* intermetallic TiTaRu2 in P4/mmm, #123: PET-MAD-S 1.6 (machine-learned potential) bulk modulus K 161 GPa
* sodium magnesium arsenide (NaMgAs) in P4/nmm, #129: HSE06@PBE computed largest spacing between adjacent energy levels near the Fermi level 1.715 eV, computed occupied-unoccupied gap 1.715 eV
* magnesium tantalum niobium oxide (MgTaNbO6) in P-421m, #113, (1 0 0) facet, 9.5 Å film: hybrid DFT (HSE06) electron affinity (EA) 4.76 eV
* Ga2AlAsSb2 in Imm2, #44: PET-MAD-S 1.6+D3(BJ) (machine-learned potential) isotropic shear modulus μ (Hill approximation) 33.61 GPa, Hill-averaged Young's modulus 84.44 GPa, VRH Poisson's ratio 0.256, calculated Vickers hardness (empirical relation) 5.076 GPa, polycrystalline P-wave velocity 4.496 km/s, polycrystalline transverse sound velocity 2.574 km/s
* InBP2 in R3m, (11-20) surface, 3.6 Å film: DFT-LDA electron affinity (EA) 4.42 eV
* yttrium copper cobalt phosphide (YCuCoP2) in I-4m2, #119: MACE-MPA-0 (machine-learned potential) elastic stiffness constant C44 59.02 GPa
* Hf4Al2CN in P-3m1: DFT (PBEsol) DOS within ~0.4 eV of E_F 0.343 states/eV per atom
* GeSi9 in Cm, #8, P substituting for Si (P_Si) (site 3 of 9), 1 in 27: DFT (r2SCAN) unit-cell edge length a 6.701 Å, b lattice parameter 3.853 Å, c 15.81 Å, ⟨d_NN⟩ (dopant site, 4-fold coordination) 2.371 Å, relative change in volume per atom -0.659 %
* rhombohedral antimony selenide, 2D sheet, 1 layer: r²SCAN+D3(BJ) IP 5.57 eV [experimental value: Sb2Se3 (orthorhombic, Pbnm setting, Pnma): ionisation energy 5.13 eV ((100) face, XPS valence band edge and secondary electron cut-off)]
* intermetallic PtNiCuZn (1 1 0) in Pmm2, #25, 4.3 Å film: DFT (PBE) (remark: doubtful) DOS within ~0.2 eV of E_F 0.958 states/eV per atom
* 3R-molybdenum diselenide, 2D sheet, 3 layers: rVV10 (remark: doubtful) electron affinity (EA) 4.23 eV
* Cu3Au-type ZnPt3: DFT (PBE) formation energy -0.31 eV atom⁻¹
* intermetallic MnFe6 (0 0 1) in C2/m, #12, 7.2 Å film: DFT (PBEsol) (remark: doubtful) average nearest-neighbor distance 2.324 Å, distance between the top and bottom atomic planes of the slab 5.928 Å, minimum interatomic distance 2.296 Å
* intermetallic Sr5Al9 in R-3m, #166: LAK DOS within ~0.4 eV of E_F 0.392 states/eV per atom
* Ti3NbCN3 (11-20) in R3m, #160, 6.0 Å film: DFT (PBEsol) average nearest-neighbor distance 2.011 Å, distance between the top and bottom atomic planes of the slab 4.673 Å, minimum interatomic distance 1.945 Å
* InSb in Pmmn, (010) surface, 8.8 Å film: DFT-LDA WF 4.64 eV [experimental value: InSb (F-43m): work function 4.77 eV (300 K, photoelectric emission)]